Relaxed structures from a DFT study of Ce on Si's site in Si3N4 (P63/m)

They can include metastable forms and reference structures, such as a clean host or a free molecule. Learned potentials proposed many of the starting structures, and made any amorphous part.

A periodic cell (CeN48Si35, charge -2, net moment 2 μB), relaxed in DD-RSH-CAM:
84
Lattice="3.8028 -6.5866 5.8122 -7.6055 0 5.8122 -3.8028 -6.5866 -5.8122" pbc="T T T"
Ce -3.759 -6.128 -5.11
N -2.808 -8.733 -2.178
N -2.354 -4.534 -2.189
N -6.328 -6.403 -2.147
N -1.097 -11.15 -0.863
Si -3.6 -9.238 -0.715
N -5.193 -8.526 -0.736
N -9.012 -6.751 -0.74
N -1.473 -6.754 -0.729
Si -6.17 -5.411 -0.739
Si -1.584 -5.045 -0.737
N -4.74 -4.459 -0.719
N -1.375 -1.894 -0.719
N -7.595 -8.755 0.709
N -2.827 -8.709 0.721
N 0.012 -8.62 0.738
Si -6.007 -8.074 0.729
Si -1.344 -7.752 0.727
Si -8.937 -7.69 0.731
N -6.195 -6.351 0.734
N -2.382 -4.551 0.729
Si -3.987 -3.926 0.712
N -3.852 -2.202 0.724
Si -2.298 -1.526 0.715
Si -2.501 -11.975 2.227
Si -5.432 -11.619 2.18
N -3.862 -10.937 2.161
Si -3.601 -9.228 2.164
N -5.196 -8.525 2.181
N -9.006 -6.758 2.203
N -1.478 -6.757 2.183
Si -6.17 -5.415 2.193
Si 1.406 -5.411 2.165
Si -1.583 -5.056 2.18
Si -9.071 -4.978 2.188
N -4.765 -4.422 2.172
N 0.006 -4.367 2.178
N -7.488 -4.336 2.247
Si 0.206 -2.664 2.189
Si -7.389 -2.621 2.181
N -1.383 -1.912 2.157
N -1.075 -11.165 2.306
N -6.203 -11.149 3.639
Si -0.208 -10.538 3.559
N -7.626 -8.769 3.632
N -2.794 -8.72 3.612
Si 1.545 -8.107 3.592
Si -1.375 -7.731 3.602
N -6.181 -6.364 3.64
N 1.263 -6.406 3.578
N -2.425 -4.575 3.628
Si -4.003 -3.885 3.621
N -3.817 -2.179 3.603
N -6.585 -2.124 3.642
Si -2.238 -1.497 3.636
Si -5.179 -1.113 3.624
Si -7.841 -10.506 3.701
N -0.025 -8.805 3.65
Si -6.034 -8.105 3.652
Si -8.993 -7.721 3.659
N -3.692 -10.922 5.02
Si 1.293 -5.399 5.015
Si -5.279 -11.557 5.074
Si -3.587 -9.208 5.066
N -5.163 -8.527 5.078
N -1.43 -6.777 5.07
Si -6.199 -5.405 5.091
Si -1.625 -5.053 5.081
N -7.591 -4.365 5.098
N -4.821 -4.351 5.064
N -0.067 -4.356 5.077
Si -7.4 -2.659 5.075
N -5.937 -11.142 6.542
N -2.792 -8.726 6.532
Si -6.072 -8.099 6.534
Si -1.404 -7.713 6.523
N 1.291 -6.374 6.531
N -6.087 -6.314 6.525
N -2.459 -4.612 6.527
Si -4.024 -3.887 6.54
N -6.602 -2.118 6.54
N -5.155 -8.515 7.995
N -1.433 -6.766 7.975
N -4.812 -4.368 7.983

A periodic cell (CeN48Si35, charge -4), relaxed in DD-RSH-CAM:
84
Lattice="3.8028 -6.5866 5.8122 -7.6055 0 5.8122 -3.8028 -6.5866 -5.8122" pbc="T T T"
N -2.83 -8.684 -2.19
N -6.292 -6.454 -2.219
N -2.386 -4.592 -2.186
Si -4.028 -3.945 -2.048
N -1.399 -10.864 -1.219
Si -6.175 -5.464 -0.822
Si -3.563 -9.326 -0.732
N -5.159 -8.558 -0.726
N -8.97 -6.82 -0.742
N -1.479 -6.755 -0.748
Si -1.569 -5.044 -0.728
N -1.4 -2.019 -0.73
N -4.714 -4.582 -0.607
Ce -0.391 -10.612 0.73
N -7.585 -8.77 0.695
N -2.734 -8.794 0.732
N 0.071 -8.385 0.736
Si -5.994 -8.095 0.718
Si -8.968 -7.724 0.728
Si -1.386 -7.643 0.74
N -6.21 -6.382 0.719
N -3.797 -2.392 0.746
Si -2.272 -1.564 0.721
N -2.349 -4.641 0.759
Si -3.967 -4.048 0.79
Si -2.495 -12.029 1.958
N -3.916 -10.988 2.162
Si -3.586 -9.317 2.186
N -5.164 -8.531 2.181
N -8.946 -6.815 2.209
N -1.489 -6.757 2.218
Si -6.193 -5.461 2.19
Si -9.074 -5.08 2.201
Si -1.536 -5.047 2.22
N -4.759 -4.527 2.22
N 0.046 -4.368 2.216
Si -7.342 -2.647 2.165
Si 0.206 -2.648 2.183
N -1.393 -2.006 2.17
Si 1.458 -5.387 2.285
N -7.503 -4.376 2.27
N -1.338 -10.989 2.677
Si -7.843 -10.47 3.534
N -7.579 -8.759 3.632
N -2.821 -8.734 3.625
Si 1.57 -8.105 3.629
Si -1.409 -7.753 3.635
N -2.411 -4.586 3.639
Si -3.988 -3.916 3.614
N -3.81 -2.221 3.597
Si -2.22 -1.529 3.625
Si -5.185 -1.169 3.633
N -6.25 -11.197 3.664
N -0.02 -8.805 3.677
Si -5.985 -8.103 3.658
Si -8.985 -7.749 3.651
N -6.18 -6.381 3.671
N 1.356 -6.422 3.654
N -6.578 -2.19 3.663
N -3.701 -10.961 5.005
N -1.53 -6.811 5.048
N -4.809 -4.364 5.036
Si -5.275 -11.671 5.064
Si -3.537 -9.238 5.116
N -5.134 -8.524 5.108
Si -6.182 -5.396 5.11
Si -1.613 -5.096 5.091
N -7.58 -4.384 5.121
N -0.08 -4.412 5.104
Si -7.406 -2.661 5.095
Si 1.365 -5.451 5.323
N -5.872 -11.293 6.543
N -2.703 -8.763 6.549
Si -1.102 -7.644 6.547
N -2.466 -4.648 6.526
Si -3.995 -3.894 6.474
N -6.58 -2.156 6.542
Si -5.948 -7.973 6.561
N 0.579 -6.706 6.554
N -6.016 -6.25 6.574
N -4.782 -4.35 7.883
N -5.137 -8.535 8.001
N -1.546 -6.81 8.043
Si -1.654 -5.092 8.005

A periodic cell (CeN48Si35, charge -1, atomic moments summing to 0.9 μB), relaxed in r2SCAN with forces of up to 0.17 eV/Å left:
84
Lattice="3.8028 -6.5866 5.8122 -7.6055 0 5.8122 -3.8028 -6.5866 -5.8122" pbc="T T T"
N -2.803 -8.735 -2.178
N -2.355 -4.548 -2.192
N -6.353 -6.407 -2.129
N -1.073 -11.209 -0.845
Si -3.597 -9.232 -0.712
N -5.186 -8.521 -0.729
N -1.465 -6.761 -0.726
N -9.039 -6.748 -0.713
Si -6.176 -5.421 -0.721
Si -1.584 -5.054 -0.73
N -4.742 -4.477 -0.715
N -1.356 -1.869 -0.713
Ce -0.05 -12.655 0.71
N -7.584 -8.779 0.714
N -2.817 -8.718 0.724
N 0.006 -8.682 0.738
Si -5.999 -8.085 0.739
Si -1.33 -7.769 0.732
Si -8.91 -7.721 0.735
N -6.208 -6.364 0.746
N -2.382 -4.543 0.729
Si -3.994 -3.929 0.718
N -3.848 -2.204 0.734
Si -2.297 -1.537 0.721
Si -2.526 -11.989 2.247
Si -5.431 -11.619 2.189
N -3.857 -10.931 2.173
Si -3.594 -9.219 2.174
N -5.189 -8.529 2.192
N -9.034 -6.76 2.188
N -1.474 -6.76 2.181
Si -6.171 -5.423 2.202
Si 1.395 -5.425 2.162
Si -1.59 -5.06 2.183
Si -9.07 -4.973 2.187
N -4.768 -4.431 2.177
N 0.001 -4.371 2.175
N -7.491 -4.338 2.242
Si 0.214 -2.675 2.193
Si -7.385 -2.618 2.186
N -1.353 -1.871 2.162
N -1.045 -11.234 2.316
Si -0.201 -10.546 3.577
N -7.63 -8.781 3.631
N -2.779 -8.729 3.622
Si 1.545 -8.115 3.595
Si -1.368 -7.728 3.607
N -6.196 -6.373 3.646
N 1.247 -6.416 3.578
N -2.421 -4.568 3.635
Si -4.006 -3.895 3.626
N -3.813 -2.185 3.613
Si -2.235 -1.499 3.645
Si -5.175 -1.119 3.639
N -6.209 -11.167 3.659
Si -7.841 -10.514 3.706
N -0.025 -8.818 3.657
Si -6.036 -8.111 3.659
Si -8.99 -7.725 3.662
N -6.585 -2.122 3.652
N -3.694 -10.921 5.047
Si 1.267 -5.414 5.009
Si -5.276 -11.546 5.092
Si -3.58 -9.203 5.077
N -5.165 -8.541 5.081
N -1.417 -6.776 5.08
Si -6.206 -5.417 5.099
Si -1.626 -5.054 5.088
N -7.593 -4.366 5.104
N -4.824 -4.361 5.07
N -0.063 -4.351 5.081
Si -7.393 -2.664 5.083
N -5.984 -11.144 6.549
N -2.784 -8.725 6.542
Si -6.08 -8.124 6.537
Si -1.401 -7.711 6.537
N 1.288 -6.375 6.538
N -6.102 -6.336 6.529
N -2.456 -4.617 6.539
Si -4.025 -3.912 6.547
N -6.596 -2.094 6.547
N -5.158 -8.526 8.001
N -1.417 -6.763 7.996
N -4.818 -4.382 7.996
